Simulation summary

We ran PBE+D3(BJ) on tetradymite-type Sb2SeTe2 and found that its volume per atom is 29.7 A^3/atom. Experimentally, Sb2SeTe2 (R-3m) has a volume of 30.32 Å³/atom (302 K, diffraction). We ran EAM (force field) on CoNi5Al6 in P2/m and found that its volume per atom is 11.4 A^3/atom. When Ta2WSi6 in C222 is calculated with GGA-PBEsol, the volume per atom is 14.0 A^3/atom. When cubic Ni21Sn2P6 in #225 is calculated with GGA-PBE, the volume per atom is 11.8 A^3/atom.